DFT results

formula; space group; functional; result; lab value
Mg2CrWO8; Amm2, orthorhombic; DFT-PBE; theoretical smallest direct gap 2.647 eV; -
ReSTe; P63mc; PBE+D3(BJ); volume 20 Å³/atom; ReSTe (F-43m): volume = 21.19 Å³/atom (diffraction)
VMoGe2Si2; F222, orthorhombic; PET-OMat-S (machine-learned potential); lowest optical phonon at the zone centre (negative if imaginary) 125.1 cm⁻¹; -
LiSb2NbO6; P4mm, tetragonal; SevenNet-0+D3(BJ) (machine-learned potential); formation energy -1.7 eV/atom; -